DFT results

[DFT-PBEsol] Co2Ta [Fd-3m, #227]: density of electronic states g(E) within roughly 0.2 eV on either side of the Fermi level = 1.399 states/eV per atom, near-E_F spin polarization = -16.28 %, maximum site-projected spin moment = 0.305 μB
[DFT-PBEsol] W2NiLi2O8 [P-1, #2], -1.5% (010) biaxial strain, out-of-plane dimension fixed: maximum site-projected spin moment = 1.502 μB, E(ε) − E(0) = 5.261 meV atom⁻¹, ⟨σ_∥⟩ (tension positive) = -4.798 GPa; vs measured: W2NiLi2O8 (P-1): ordered moment = 1.8 μB (for Ni, at 1.5 K, by neutron diffraction, on a powder)
[DFT-PBE] ordered Si2.5Ge1.5C [I-4m2, #119], (001) biaxial strain, ε = +1%: ε_⊥ (normal to the (001) plane) = -0.720 %
[DFT-PBE] Ni9Pt2Mn [P-3m1, #164]: magnetic moment per atom = 0.7 μB/atom
[DFT-PBE] wurtzite AlP: unit cell dimension a = 3.891 angstrom, unit-cell parameter c = 6.387 angstrom, theoretical density = 2.299 g/cm^3, average nearest-neighbor distance = 2.384 angstrom; vs measured: AlP (zincblende, F-43m): density = 2.42 g/cm³ (298 K)
[DFT (LDA)] AlInO3 [R3c, #161], (0001) biaxial strain, ε = +2%: calculated smallest direct gap = 2.246 eV
[DFT (LDA)] TiPbBr6, two-dimensional structure, +1.6% uniaxial strain along the shortest lattice vector: calculated band gap E_g = 1.4 eV
[r2SCAN+D3(BJ)] hcp Ag, (11-20) biaxial strain, ε = +0.75%: density of electronic states g(E) within roughly 0.2 eV on either side of the Fermi level = 0.277 states/eV per atom, average electron speed at the Fermi level = 13.85 10⁵ m/s
[DFT-PBEsol] CsGeI2Br [Pmmm]: conduction-band effective mass = 0.19 m₀
[DFT-r2SCAN] MnFeSb [P4/nmm]: magnetic moment per atom = 0.0 μB/atom
[HSE06@PBE] HfSiO4 [F-43m], -2.4% biaxial strain in the (001) plane: calculated smallest direct gap = 6.322 eV
[DFT-r2SCAN] VFe2Co3O8 [R-3m, #166]: maximum site-projected spin moment = 3.900 μB
[DFT-PBE] Nb2C [P-3m1, #164], (0001) biaxial strain, ε = +2.4% (remark: without LO-TO splitting): highest phonon wavenumber at q = 0 (without LO–TO splitting) = 573 cm⁻¹
[PBE+D3(BJ)] 6R-TaS2 [R3m], started as R3m (form 2): density of electronic states g(E) within roughly 0.2 eV on either side of the Fermi level = 0.536 states/eV per atom, isotropically averaged Drude plasma energy = 3.495 eV, unscreened plasma energy in the basal plane = 4.250 eV, ħω_p,c = 0.721 eV, orientationally averaged ρλ figure of merit = 17.20 10⁻¹⁶ Ω m², ρλ figure of merit for basal-plane transport = 11.63 10⁻¹⁶ Ω m²; vs measured: TaS2 (P63/mmc): plasma energy = 2.98 eV (single crystal, in the basal plane, in-plane reflectivity), plasma energy = 2.98 eV (roughly, in the basal plane, from the integrated optical conductivity, on a single crystal)
[DFT (LDA)] LiBSe2 [P3m1], on the lattice of LiBS2: average nearest-neighbor distance = 2.006 angstrom, d_avg (Se site to first-shell neighbours) = 2.033 angstrom
[DFT-PBE] HgCd3S4 [P3m1]: formation energy per atom = -0.5 eV atom⁻¹
[MACE-MPA-0 (machine-learned potential)] BiRuSc2O6 [R3, #146] (remark: without LO-TO splitting): highest phonon wavenumber at q = 0 (without LO–TO splitting) = 547 cm⁻¹
[HSE06@PBE] ordered Hg0.5Zn0.5S [P3m1, #156], +1.6% axial strain along [0001] at fixed cross-section: calculated band gap E_g = 1.2 eV
[DFT-PBE] ZrTi3O8 [Cm]: calculated smallest direct gap = 2.969 eV
[DFT-PBE] ilmenite TiFeO3 [R-3]: density of electronic states g(E) within roughly 0.2 eV on either side of the Fermi level = 0.433 states/eV per atom, near-E_F spin polarization = -100 %, maximum site-projected spin moment = 3.524 μB; vs measured: ordered moment = 4 μB (ilmenite, for Fe)
[revTPSS] CaGe2 [I4/mmm]: formation energy per atom = -0.4 eV atom⁻¹
[DFT-r2SCAN] hcp Ni [P63/mmc]: average volume per atom = 11 Å³ per atom; vs measured: Ni (Fm-3m): volume = 10.94 Å³/atom (293 K, diffraction)
[DFT-PBEsol] NiPtCoFe [Pmmm, #47], (001) biaxial strain, ε = +1.6%: magnetic moment per atom = 1.4 μB/atom; vs measured: unstrained Fe0.25Co0.25Ni0.25Pt0.25 (alloy, Fm-3m): saturation moment per atom = 1.456 μB (50 K, isothermal magnetization curve)
[DFT (LDA)] TiBi2AlO6 [R-3], +1.2% biaxial strain in the (0001) plane: calculated band gap E_g = 0.0 eV
[RPBE] HfMoV2O8 [P2]: magnetic moment per atom = 0.3 μB/atom
[MACE-MPA-0 (machine-learned potential)] In2CS [P3m1, #156]: frequency of the lowest Γ-point optical mode (negative values denote imaginary frequencies) = 50.54 cm⁻¹
[DFT-PBEsol] ZnGa2Se4 [Ama2], +1% biaxial strain in the (001) plane: unit cell dimension a = 7.859 angstrom, b-axis lattice constant = 7.847 angstrom, unit-cell parameter c = 10.80 angstrom, theoretical density = 5.194 g/cm^3, average nearest-neighbor distance = 2.409 angstrom, shortest Se–neighbor distance in the first coordination shell = 2.368 angstrom; vs measured: unstrained ZnGa2Se4 (I-4): density = 5.1 g/cm³
[LAK] Al2GaYN4 [P-42m, #111], ε_[001] = +1%, uniaxial: calculated band gap E_g = 2.7 eV
[DFT-PBE] GaZrSrSb [Amm2, #38], ε_[100] = +2%, uniaxial (remark: doubtful): average strain perpendicular to the loading direction = -2.872 %
[DFT-PBE] bcc Ta: density of electronic states g(E) within roughly 0.2 eV on either side of the Fermi level = 1.351 states/eV per atom, average electron speed at the Fermi level = 5.873 10⁵ m/s
[DFT-r2SCAN] Ti3NiSi4 [Pm], +1.5% uniaxial strain along [010]: average volume per atom = 14 Å³ per atom
[PET-MAD-S 1.6 (machine-learned potential)] ordered Sn0.5Ge0.25Si0.25O2 [P2/m, #10], (001) biaxial strain, ε = +0.75%: E(ε) − E(0) = 1.307 meV atom⁻¹, ⟨σ_∥⟩ (tension positive) = 2.716 GPa